Computed values

At the RPBE level, ZrSi4GeN8 (space group I-4) (remark: doubtful) shows a directional harmonic mean hole mass ⟨1/mh*⟩⁻¹ of 2.286 mₑ.

Experiment gives BaZrO3 (Pm-3m) a volume of 14.73 Å³/atom (diffraction). At the PBE level, cubic BaZrO3 (space group No. 221) shows a V/N of 15.2 Å³/atom.

According to HSE06@PBE, an atomically thin sheet of MgSn5O6 (space group No. 25) (2 ML) (remark: doubtful) has an ionization potential (IP) of 4.97 eV.

According to PBEsol, AlInB3N5 (space group No. 8) has a directional harmonic mean hole mass ⟨1/mh*⟩⁻¹ of 0.906 mₑ, a Voigt–Reuss–Hill shear modulus of 156.1 GPa, an E_Hill of 390.7 GPa, a maximum zone-centre phonon frequency ω_max of the modelled cell of 983.1 cm-1, an energy relative to the composition-weighted average of Al2B3N5 and In2B3N5 in their Imm2 forms of 21.82 meV/atom and a Poisson's ratio νH in the Hill approximation of 0.251.

According to r2SCAN, W3GeSi5 (space group No. 42) has a lattice constant a of 4.570 Å, a b-axis length of 13.71 Å and a lattice parameter c of 7.863 Å.

At the CHGNet 0.3.0+D3(BJ) (machine-learned potential) level, an atomically thin sheet of WSSe (space group No. 160) (2 ML) shows a cleavage energy of 0.56 J/m².

According to LDA, SrAl4 (space group No. 139) has an electronic density of states near the Fermi level (within about 0.2 eV) of 0.252 states/eV per atom.

At the PBE+D3(BJ) level, MoSeTe (space group No. 186) (remark: without LO-TO splitting) shows a highest Γ-point phonon frequency of 321 cm-1.

According to r2SCAN, a neutral C self-interstitial in Si4Ge3C (space group No. 215) (32-atom supercell) has an electronic density of states near the Fermi level (within about 0.4 eV) of 0.189 states/eV per atom.

At the rev-vdW-DF2 level, ZrPtS2Se2 (space group No. 6) (remark: doubtful) shows a conduction-band effective mass of 0.36 mₑ.

At the PBE level, a (10-10)-oriented Nb2CN surface (space group No. 164) (10.4 Å thick layer) shows an electronic density of states near the Fermi level (within about 0.2 eV) of 0.385 states/eV per atom.

Experimentally, BaSnS2 (P21/c) has a band gap of 2.4 eV (monoclinic). According to LDA, BaSnS2 (space group No. 14) has a theoretical band gap Eg of 1.60 eV.

According to PET-OMAD-S (machine-learned potential), Cd4P6ICl (space group No. 5) has a Voigt–Reuss–Hill shear modulus of 23.08 GPa, an E_Hill of 59.44 GPa, a maximum zone-centre phonon frequency ω_max of the modelled cell of 451.8 cm-1, a Poisson's ratio νH in the Hill approximation of 0.288, a speed of sound (longitudinal, polycrystalline) of 3.991 km/s and a polycrystalline transverse sound velocity of 2.179 km/s.

At the PBEsol level, a (1 0 0)-oriented surface of rammelsbergite (NiAs2) (space group No. 58) (11.8 Å thick layer) shows a surface energy σ of 1.46 J/m².

According to PBE, a (11-20)-oriented Hf3NbC4 surface (space group No. 166) (8.1 Å thick layer) has a theoretical band gap Eg of 0.00 eV.

According to PET-OMAD-S (machine-learned potential), a neutral Te-on-Sn antisite in PbSnSTe (space group R3m) (28-atom cell, from the pure elements) has a defect formation enthalpy ΔHf of 1.55 eV.

In the lab, undoped Al2O3 (hR10, R-3c) shows a band gap of 8.7 eV (ceramic, >99% purity). According to PBE, Sn at the Al position (site 1 of 3) in Al2O3 (space group No. 148) (1 of 16 replaced) has a theoretical maximum gap around the Fermi energy of 4.003 eV and a theoretical ε(lowest unoccupied) − ε(highest occupied) of 0.000 eV.

At the PBE0 level, LaBiScAlO6 (space group No. 82) (remark: doubtful: it includes the strain energy of another functional's geometry) shows an energy relative to the composition-weighted average of La2ScAlO6 and Bi2ScAlO6 in their I4/m forms of -3.852 meV/atom.

According to PBEsol, a neutral O vacancy (site 5 of 6) in Mg5ZnO6 (space group No. 38) (48-atom supercell) has an average outward breathing displacement of the defect's nearest neighbours of -0.019 Å and a maximum atomic displacement in the host lattice of 0.293 Å.

According to PBEsol, a (11-20)-oriented NaAgClBr surface (space group No. 160) (4.1 Å thick layer) has an ionization potential (IP) of 5.83 eV.

At the PW91 level, Cd at the In position in NaInF4 (space group No. 166) (1 of 4 replaced) shows a theoretical maximum gap around the Fermi energy of 4.062 eV and a theoretical ε(lowest unoccupied) − ε(highest occupied) of 0.162 eV.

At the rev-vdW-DF2 level, a neutral W vacancy in WMoSeTe3 (space group No. 156) (24-atom supercell, elemental reference states) shows a defect formation enthalpy ΔHf of 2.21 eV.

According to PBE, a neutral S vacancy (site 2 of 3) in ordered HfS1.5Se0.5 (space group No. 156) (24-atom supercell, elemental reference states) (remark: doubtful: it includes the strain energy of another functional's geometry) has a defect formation enthalpy ΔHf of 3.87 eV.

At the PBE level, a (0 1 0)-oriented Sr2Si surface (space group No. 62) (10.2 Å thick layer) (remark: doubtful: it includes the strain energy of another functional's geometry) shows a surface energy σ of 0.60 J/m².